WSi2C3 (P3m1) by PBE -> density of states within about 0.4 eV of the Fermi level 0.273 states/eV per atom
Hg1 Se1 Te2 Zn2 (P3m1) by PET-OMat-S (machine-learned potential) -> bulk modulus 41 GPa
spinel magnesium thioaluminate, +1% biaxial strain parallel to (001) by HSE06 -> calculated smallest direct gap 3.429 eV; vs lab value: unstrained MgAl2S4 (Pnma): band gap 4.33 eV (single crystal, 13 K, optical absorption)
B1 In1 P2 (P3m1) by PBE -> density of states within about 0.2 eV of the Fermi level 0.104 states/eV per atom, shear modulus (Hill average) 42.52 GPa, Young's modulus (Hill average) 108.4 GPa, elastic constant C11 117.7 GPa, elastic constant C12 47.42 GPa, elastic constant C13 45.08 GPa